Computed values

Formula	Symmetry	System	Method	Remark	Result	observed
Cs2GeCl5I	I4mm	-0.75% biaxial strain in the (110) plane	r2SCAN	-	a 7.702 angstrom; lattice constant c 10.03 angstrom; volumetric mass density 3.588 g cm⁻³; mean nearest-neighbour (NN) spacing 2.673 angstrom; smallest first-neighbour distance of chlorine 2.292 angstrom; first-shell Cl bond distance (max.) 2.335 angstrom	-
SnCSi	Imm2	-1.2% biaxial strain in the (001) plane	r2SCAN	-	a 3.482 angstrom; lattice constant b 3.648 angstrom; lattice constant c 15.97 angstrom; volumetric mass density 5.199 g cm⁻³; mean nearest-neighbour (NN) spacing 2.139 angstrom; smallest first-neighbour distance of carbon 1.999 angstrom	-
defect chalcopyrite MnGa2Se4	-	-	HSE06	-	a 5.747 angstrom; lattice constant c 10.85 angstrom; volumetric mass density 4.729 g cm⁻³; mean nearest-neighbour (NN) spacing 2.444 angstrom; smallest first-neighbour distance of selenium 2.423 angstrom; first-shell Se bond distance (max.) 2.571 angstrom	a = 5.677, c = 10.761 Å (defect chalcopyrite)
Mo4SiCN2	Pmm2	-	PBEsol	-	a 2.944 angstrom; lattice constant b 5.851 angstrom; lattice constant c 5.189 angstrom; volumetric mass density 8.395 g cm⁻³; mean nearest-neighbour (NN) spacing 2.204 angstrom	-
ZrMn2O6	P-31m	-	HSE06	not the ground state	a 4.837 angstrom; lattice constant c 4.556 angstrom; volumetric mass density 5.345 g cm⁻³; mean nearest-neighbour (NN) spacing 1.902 angstrom; smallest first-neighbour distance of manganese 1.876 angstrom; first-shell Mn bond distance (max.) 1.876 angstrom	-
Cu2SiS3	Cmc2_1	-	r2SCAN	-	a 10.91 angstrom; lattice constant b 6.353 angstrom; lattice constant c 6.042 angstrom; volumetric mass density 3.987 g cm⁻³; mean nearest-neighbour (NN) spacing 2.172 angstrom; mean bond length at the Si site for 4-fold coordination 2.161 angstrom	a = 3.684, c = 6.004 Å (high-temperature form, 298 K, on the paper's own axes), density 3.81 g/cm³ (high-temperature form)
InAl2BP4	R3m	-	PBEsol	-	a 3.765 angstrom; lattice constant c 37.78 angstrom; volumetric mass density 3.259 g cm⁻³; mean nearest-neighbour (NN) spacing 2.244 angstrom; smallest first-neighbour distance of indium 2.445 angstrom; first-shell In bond distance (max.) 2.525 angstrom	-
ZnBeAsH	P3m1	-	PBEsol	-	a 3.559 angstrom; lattice constant c 4.365 angstrom; volumetric mass density 5.214 g cm⁻³; mean nearest-neighbour (NN) spacing 1.799 angstrom; mean bond length at the Zn site for 3-fold coordination 2.066 angstrom	-
Sr2ZnO2Br2	C2/m	-	r2SCAN	-	a 11.49 angstrom; lattice constant b 4.016 angstrom; lattice constant c 7.864 angstrom; volumetric mass density 4.669 g cm⁻³; mean nearest-neighbour (NN) spacing 2.365 angstrom; lattice angle β of the conventional cell 122.1 degrees	-
MgCdZn2S4	Cm	+2.4% biaxial strain in the (001) plane	r2SCAN	-	a 13.37 angstrom; lattice constant b 4.022 angstrom; lattice constant c 6.718 angstrom; volumetric mass density 3.713 g cm⁻³; mean nearest-neighbour (NN) spacing 2.389 angstrom; smallest first-neighbour distance of cadmium 2.532 angstrom	-
TiN	-	-	r2SCAN	-	a 4.233 angstrom; volumetric mass density 5.420 g cm⁻³; mean nearest-neighbour (NN) spacing 2.116 angstrom; smallest first-neighbour distance of nitrogen 2.116 angstrom; first-shell N bond distance (max.) 2.116 angstrom	a = 4.235 Å (NaCl type), density 5.43 g/cm³ (theoretical (fully dense) value)
SnSi4Ge2C	Cm	-4.5% biaxial strain in the (001) plane	r2SCAN	-	a 11.89 angstrom; lattice constant b 3.570 angstrom; lattice constant c 6.926 angstrom; volumetric mass density 4.435 g cm⁻³; mean nearest-neighbour (NN) spacing 2.156 angstrom; smallest first-neighbour distance of tin 2.524 angstrom	-
BiGaF6	R-3	-	HSE06	-	a 5.640 angstrom; lattice constant c 14.39 angstrom; volumetric mass density 4.934 g cm⁻³; mean nearest-neighbour (NN) spacing 1.943 angstrom; smallest first-neighbour distance of bismuth 2.266 angstrom; first-shell Bi bond distance (max.) 2.266 angstrom	-
Li2PbGeS4	I-42m	-	HSE06	-	a 6.509 angstrom; lattice constant c 7.876 angstrom; volumetric mass density 4.200 g cm⁻³; mean nearest-neighbour (NN) spacing 2.380 angstrom; mean bond length at the Li site for 4-fold coordination 2.454 angstrom	a = 6.522, c = 7.76 Å (tetragonal, 173 K), density 4.244 g/cm³ (tetragonal, 173 K, calculated from X-ray cell)
Cs2AgRhF6	Fm-3m	-	r2SCAN	-	a 8.844 angstrom; volumetric mass density 5.671 g cm⁻³; mean nearest-neighbour (NN) spacing 2.271 angstrom	-
In4AsPSb2	Cm	-	r2SCAN	-	a 14.70 angstrom; lattice constant b 4.442 angstrom; lattice constant c 7.697 angstrom; volumetric mass density 5.429 g cm⁻³; mean nearest-neighbour (NN) spacing 2.652 angstrom; lattice angle β of the conventional cell 100.1 degrees	-